Formula, Space group, System, Functional, Remark, Result, measured
CaPb2V2O7, Cmc21, -, r2SCAN, -, net magnetic moment μ 0.0 μB per atom, -
ordered Si₀.₅Ge₀.₃Sn₀.₂, "R3m, rhombohedral", -0.75% (0001) biaxial strain, PET-OMat-S (machine-learned potential), -, average volume per atom 24 Å3/atom, -
LuCr₂Co₂B, "Cmm2, orthorhombic", -, PBE, -, max. atomic spin moment ms 0.080 μ_B, -
SnO2, C2221, -, PBE, -, average volume per atom 24 Å3/atom, SnO2 (P42/mnm): volume 11.92 Å³/atom (diffraction)
Cu₂IrGa, "Fm-3m, cubic", pressure: 10 GPa, PBE, -, electronic DOS in a window of about ±0.2 eV centered on the Fermi energy 0.428 states/eV per atom; avg. Fermi velocity vF 7.051 10⁵ m/s, -
ordered Si₀.₅Ge₀.₅, "P3m1, trigonal", pressure: 4 GPa, PBE, -, cell parameter a 3.899 Å; length of lattice vector c 12.79 Å; density ρ 3.973 g cm⁻³; average distance from each atom to its closest neighbor 2.371 Å; shortest Ge–neighbor distance in the first coordination shell 2.388 Å; largest Ge–ligand distance in the first coordination shell 2.458 Å, -
ordered Sn₀.₅Ge₀.₂₅Si₀.₂₅, "P-4m2, tetragonal", pressure: 1.5 GPa, PBE, doubtful: the gap is so narrow that the bands may be crossed or inverted, calculated minimum vertical band gap 0.150 eV, -
LiSbSe2, Fddd, -, PBE, -, average volume per atom 23 Å3/atom, -
GaBP2, P3m1, +1% biaxial strain in the (0001) plane, PBEsol, -, cell parameter a 3.526 Å; length of lattice vector c 5.899 Å; density ρ 3.724 g cm⁻³; average distance from each atom to its closest neighbor 2.085 Å; shortest B–neighbor distance in the first coordination shell 1.978 Å; largest B–ligand distance in the first coordination shell 2.124 Å, -
ordered GaP₀.₂₅As₀.₇₅, "P-43m, cubic", -, r2SCAN, -, average volume per atom 22 Å3/atom, -
YScAl₂O₆, "P-3m1, trigonal", -, PBE, -, formation enthalpy -3.2 eV atom⁻¹, -
Sn₂HfS₆, "P-3m1, trigonal", -1% (0001) biaxial strain, HSE06@PBE, -, calculated energy band gap 2.0 eV, -
LaLuSc₂O₆, "P-3m1, trigonal", "(0001) in-plane biaxial strain of +1%, no out-of-plane cell relaxation", PBE, -, mh* (harmonic average over directions) 1.890 m0; total energy per atom referenced to zero strain 2.791 meV atom⁻¹; average in-plane stress (σxx + σyy)/2 (tensile > 0) 3.277 GPa, -
wurtzite GaN, P63mc, -, LDA, -, static relative permittivity 10, static permittivity 9 (wurtzite)
AlGaN2, P3m1, "-1.5% uniaxial strain along [1-100], other dimensions held", LDA, -, electron effective mass 0.25 m0, -
AuSbV₂O₇, "C2, monoclinic", +1.5% (001) biaxial strain, PBEsol, -, largest Au–ligand distance in the first coordination shell 2.010 Å; strain perpendicular to the (001) plane -0.783 %, -
sulphotsumoite (Bi₃Te₂S), -, "(0001) in-plane biaxial strain of -2.4%, no out-of-plane cell relaxation", HSE06, doubtful: the gap is so narrow that the bands may be crossed or inverted, calculated energy band gap 0.1 eV, -
antiperovskite Co₃SnC, "Pm-3m, cubic", "(001) in-plane biaxial strain of +2.4%, no out-of-plane cell relaxation", LDA, -, net magnetic moment μ 0.2 μB per atom, -
CuAu-I ordered In₀.₅Ga₀.₅As, "P-4m2, tetragonal", -, PBE+D3, -, average volume per atom 26 Å3/atom, -
Ge₅Si₆C₅, "Cm, monoclinic", -, LDA, -, formation enthalpy 0.5 eV atom⁻¹, -
Ni₄B₃, "C2/c, monoclinic", "(100) in-plane biaxial strain of +3%, no out-of-plane cell relaxation", PBE, -, electronic DOS in a window of about ±0.4 eV centered on the Fermi energy 0.466 states/eV per atom; total energy per atom referenced to zero strain 20.12 meV atom⁻¹; average in-plane stress (σxx + σyy)/2 (tensile > 0) 11.69 GPa, -
Sr2HfRuO6, I4/m, -2.4% uniaxial strain along [110], PBE, -, average volume per atom 13 Å3/atom, -
titanium orthosilicate, "P2₁, monoclinic", -, PBEsol, doubtful: it relaxed to a cell whose proportions differ from the given one's by over 8%, electron effective mass 2.74 m0, -
MnGe₄Se₂Te₃, "I4mm, tetragonal", "ε = +2% along [001], all other strain components zero", SevenNet-l3i5 (machine-learned potential), -, total energy per atom referenced to zero strain 1.461 meV atom⁻¹; uniaxial stress σ (positive in tension) 0.893 GPa, -
CoCu, Pm-3m, -, PBEsol, -, density ρ 9.359 g cm⁻³; average distance from each atom to its closest neighbor 2.417 Å; cell parameter a 2.791 Å; minimum pair distance r_min around Cu sites 2.417 Å, -
SnGeSi₂O₈, "Pmmm, orthorhombic", +3% (001) biaxial strain, rigid-ion Morse (force field), -, average volume per atom 10 Å3/atom, -
BaMnSb2, I4/mmm, +2.4% biaxial strain in the (100) plane, CHGNet 0.3.0 (machine-learned potential), -, average volume per atom 31 Å3/atom, unstrained BaMnSb2 (I4/mmm): volume 31.22 Å³/atom (diffraction)
AgCd, "P4/mmm, tetragonal", -, PET-OMat-S (machine-learned potential), doubtful: it relaxed to a cell whose proportions differ from the given one's by over 8%, formation enthalpy -0.1 eV atom⁻¹, AgCd (Pm-3m): formation enthalpy -10.9 kJ/mol (298 K)
YSc2GaN4, P2/m, -, PET-MAD-S 1.6+D3(BJ) (machine-learned potential), -, formation enthalpy -1.6 eV atom⁻¹, -
copper(I) selenide, "Pn-3m, cubic", pressure: 1.5 GPa, PBEsol, -, electron effective mass 0.25 m0, -
GaSBr, Pmmn, -, PBE, doubtful: it includes the strain energy of another functional's geometry, formation enthalpy -0.7 eV atom⁻¹, -
In₂GaAl₃P₆, "Cm, monoclinic", -, PW91, -, calculated minimum vertical band gap 1.579 eV, -